Simulation summary

LDA predicts that CGeSn2 (No. 156) has an electronic density of states near the Fermi level (within about 0.2 eV) of 0.195 states/eV per atom and a Fermi velocity averaged over the Fermi surface of 4.090 10⁵ m/s.

GGA-PBE gives NbRu2Si2Sr (No. 99) a unit cell dimension a of 4.092 Å and a c-axis lattice parameter of 7.197 Å.

PW91 predicts that ordered Cd0.5Zn0.5Se (No. 156) has a calculated largest Eg near the Fermi energy of 0.725 eV and a calculated E_LUMO − E_HOMO of 0.725 eV. As measured, Cd0.5Zn0.5Se (alloy, F-43m) has a band gap of 2.1 eV (experimental value quoted from Adachi's 2009 compilation).

optB88-vdW predicts that a 2D form of MoPdS6Ti (No. 8) (1 layer) has an electronic density of states near the Fermi level (within about 0.2 eV) of 0.231 states/eV per atom.

AM05 gives a tantalum-on-titanium substitution in Si4TiW (No. 22) (1 in 6) an electronic density of states near the Fermi level (within about 0.4 eV) of 0.353 states/eV per atom.

PBE+D3(BJ) predicts that a silicon-on-nitrogen substitution in cubic gallium(III) nitride (1 in 16) (remark: doubtful: it includes the strain energy of another functional's geometry) has an energy of substitution of 5.47 eV.

GGA-PBE gives the AlCo2Fe (110) surface (No. 123) (6.1 Å film) a mean nearest-neighbor separation of 2.428 Å, a slab thickness between the outermost nuclei of 4.330 Å and a minimum distance between any two atoms of 2.404 Å.

LAK predicts that ordered W0.25Mo0.75N (No. 164) has an electronic density of states near the Fermi level (within about 0.4 eV) of 0.361 states/eV per atom.

r²SCAN predicts that a 2D form of Pt2S3Se3Sn (remark: doubtful) has an IP of 5.87 eV.

GGA-PBE gives the ordered Mg0.5Zn0.5O (010) surface (No. 65) (3.9 Å film) a surface energy σ of 3.11 J/m^2.

GGA-PBE gives the N2NbV (11-20) surface (No. 156) (9.3 Å film) a mean nearest-neighbor separation of 1.898 Å, a slab thickness between the outermost nuclei of 7.916 Å and a minimum distance between any two atoms of 1.827 Å.

HSE predicts that a carbon-on-nitrogen substitution (site 1 of 2) in β-silicon nitride (No. 176) (1 in 24) has a calculated largest Eg near the Fermi energy of 2.743 eV, a calculated E_LUMO − E_HOMO of 2.459 eV, a M_tot per cell of 1 μB and a largest local magnetic moment (spin contribution) of 0.379 μB. Experimentally, undoped Si3N4 (amorphous) has a band gap of 5.0 eV (stoichiometric).